Ag1 Zn5 [P-62m, hexagonal] by OFR2 -> density of states N(E) averaged over approximately E_F ± 0.4 eV 0.179 states/eV per atom
Li1 S2 Y1 [I41/amd, tetragonal] by PET-MAD-S 1.6+D3(BJ) (machine-learned potential) -> volume 20 Å^3/atom
Ta3 Tl1 [P4/mmm, tetragonal] by HISS -> density of states N(E) averaged over approximately E_F ± 0.2 eV 0.383 states/eV per atom, average band velocity magnitude at E_F 4.585 10⁵ m/s
Cu1 Ga1 La1 Ni1 [R3m, rhombohedral], uniaxially strained by -3% along [1-100] by r2SCAN+rVV10 -> density of states N(E) averaged over approximately E_F ± 0.2 eV 0.689 states/eV per atom, average band velocity magnitude at E_F 4.059 10⁵ m/s, E(ε) − E(0) 6.564 meV/atom, uniaxial stress (+ tensile, − compressive) -3.823 GPa
C1 N3 Ti4 [Pmmm, orthorhombic] by r2SCAN+SOC -> E_f -1.8 eV atom⁻¹
Mg4 Se1 Te3 [P-4m2, tetragonal] by DFT-LDA -> volume 31 Å^3/atom
C1 Si4 [C2/m, monoclinic] by GFN1-xTB (tight binding) -> volume 17 Å^3/atom
La4N2S3 [C2/c], +3% uniaxial strain along [010], other dimensions held by DD-PBE0 -> calculated VBM–CBM gap 2.8 eV
C2 N2 Ru3 Ti1 [I4/mmm, tetragonal] by r2SCAN meta-GGA -> E_f 0.2 eV atom⁻¹
In1 Zn1 Zr2 [Cmmm, orthorhombic] by r2SCAN meta-GGA -> E_f -0.3 eV atom⁻¹
C1 Ca2 Cl2 N2 [C2/m, monoclinic] by HSE06 hybrid DFT -> calculated lowest direct band-gap energy E_dir 6.147 eV
B1 tantalum(IV) carbide, +1.6% biaxial strain in (110), no Poisson relaxation by r2SCAN meta-GGA -> density of states N(E) averaged over approximately E_F ± 0.2 eV 0.312 states/eV per atom, average band velocity magnitude at E_F 9.664 10⁵ m/s, direction-averaged ω_p 8.225 eV, ⟨ρλ⟩ (orientational average) 7.205 10⁻¹⁶ Ω m², E(ε) − E(0) 13.67 meV/atom, ⟨σ_∥⟩ (tension positive) 11.97 GPa; vs observed: unstrained TaC (Fm-3m): plasma energy 7.9 eV (fit to optical phase data)